First-principles data

crystal & symmetry & system & method & remark & result & experimental value \\
\hline
Sc2Zr2N3 & C2/m & - & isotropic Eliashberg theory in r2SCAN & - & superconducting temperature by isotropic Eliashberg theory in r2SCAN, with any correction for spin-orbit coupling 0.0 K & - \\
strontium gallium tantalate & I4/m & - & Boltzmann equation in r2SCAN & - & share of the lattice thermal conductivity that is tunnelling between modes at 300 K by the Boltzmann equation in r2SCAN 12.06 %; ratio of the best direction's lattice thermal conductivity to the worst's at 300 K by the Boltzmann equation in r2SCAN 1.23; lattice thermal conductivity in r2SCAN at 300 K in the worst direction 4.20 W/(m K); mean width of the phonons, as a share of their frequency, at 300 K by the Boltzmann equation in r2SCAN 3.02 %; mean lattice thermal conductivity at 300 K by the Boltzmann equation in r2SCAN 4.52 W/(m K) & - \\
TaWMo & Fmm2 & - & Eliashberg theory (on r2SCAN's linear response, with PBEsol's spin-orbit correction) & - & Sommerfeld coefficient γ in r2SCAN, with any correction for spin-orbit coupling 4.00 mJ/(mol K²); superconducting temperature by anisotropic Eliashberg theory in r2SCAN, with any correction for spin-orbit coupling 0.0 K; electron-phonon coupling λ in r2SCAN, with any correction for spin-orbit coupling 0.24; superconducting temperature by isotropic Eliashberg theory in r2SCAN, with any correction for spin-orbit coupling 0.0 K; product of λ and the phonons' mean square energy 103 meV²; logarithmic mean energy of the phonons that couple in r2SCAN, with any correction for spin-orbit coupling 17.9 meV & - \\
Ca3Au2Bi2 & Cmmm & (061) surface & PBEsol & - & work function 3.55 eV & - \\
BaCdO2 & Pnma & - & r2SCAN & - & static permittivity 17.4 & - \\
orthorhombic platinum monosilicide & Pnma & - & r2SCAN & - & lowest optical vibration at Γ -29 cm⁻¹; highest vibration at Γ, without the longitudinal shift 411 cm⁻¹ & - \\
Nd2O2Se & P-3m1 & - & an optimally tuned hybrid (PBE-based) & 4f levels left out & calculated excess of the least direct gap over the band gap, by the optimally tuned hybrid 0.47 eV; tuned share of exact exchange at short range 35.3 %; spread of the Wannier function that it's tuned on 2.49 Å² & - \\
Cu2ZrTe3 & C2/m & (1 0 -1) slab & PBEsol & - & work function 4.29 eV & - \\
Sc3Zr2N4 & C2/m & - & PBEsol & - & resistivity at 300 K of a square wire 8 nm wide 53.9 μΩ cm & - \\
KCu2NbSe4 & Ama2 & - & r2SCAN & - & volume 26.1 Å³/atom & volume 25.42 Å³/atom (diffraction) \\
Cd2GeSe4 & I-42m & (1 0 1) slab & r2SCAN & - & surface energy 0.27 J/m2 & - \\
Pu2ZnGa3 & P6/mmm & - & r2SCAN & - & width of the hyperbolic range of photon energy 0.00 eV; chroma C* 2; lightness L* 75; redness a* 1; yellowness b* -2; least plasma energy over polarisations 2.51 eV & - \\
Pb(OH)Cl & C2/m & (001) surface & r2SCAN+rVV10 & - & surface energy 0.25 J/m2 & - \\
K2Mo3O10 & C2/c & - & r2SCANh, of the electrons alone, at long wavelengths & - & birefringence 0.080; refractive index 1.744 & - \\
Nb2Te9 & P-1 & - & r2SCAN+rVV10 & - & energy of formation -0.33 eV/atom & - \\
Th2Au3Al4Si2 & Cmmm & - & r2SCAN & - & volume 19.7 Å³/atom & - \\
Rb3FeO3 & C2/m & - & r2SCAN+U & - & bulk modulus 39 GPa & - \\
La3Au3Bi4 & I-43d & - & Boltzmann equation in the hybrid HSE06 & - & share of the lattice thermal conductivity that is tunnelling between modes at 300 K by the Boltzmann equation in HSE06 8.70 %; ratio of the best direction's lattice thermal conductivity to the worst's at 300 K by the Boltzmann equation in HSE06 1.00; lattice thermal conductivity in its worst direction at 300 K by the Boltzmann equation in HSE06 1.57 W/(m K); mean width of the phonons, as a share of their frequency, at 300 K by the Boltzmann equation in HSE06 1.32 %; mean lattice thermal conductivity in HSE06 at 300 K 1.57 W/(m K) & - \\
AgGaTeSe & Cc & temperature: 600, bands: hse06, doping: 19 & Boltzmann transport at a constant relaxation time (r2SCAN's bands fitted to HSE06's, with spin-orbit coupling) & - & Seebeck coefficient with 10¹⁹ holes per cm³ at 600 K from the bands alone 334 μV/K; conductivity mass with 10¹⁹ holes per cm³ at 600 K 0.57 mₑ; complexity factor with 10¹⁹ holes per cm³ at 600 K 1.3; peak power factor with holes at 600 K for 10 fs 20.8 μW/(cm K²); peak power factor with holes at 600 K for 10 fs along the best axis 32.4 μW/(cm K²); ratio of the best axis's peak power factor with holes at 600 K to the worst axis's at that doping 2.4 & - \\
HfVO4 & P2/c & - & r2SCAN+U, with HSE06's ε∞ & - & static permittivity 23.2 & - \\
BGGS & P1 & - & G0W0 with spin-orbit coupling & - & calculated band gap 4.30 eV & BaGa2GeS6 (trigonal, R3): band gap 3.26 eV \\
Pb2WO5 & C2/m & - & r2SCAN & - & electronic permittivity by r2SCAN 4.20 & - \\
La3RhSe2 & Immm & spin-orbit: if heavy & r2SCAN with the coupling to phonons & - & Sommerfeld coefficient γ in r2SCAN, with any correction for spin-orbit coupling 17.61 mJ/(mol K²) & - \\
LaZnGe2 & P21/m & (1 1 1) slab & r2SCAN & - & work function 3.87 eV & - \\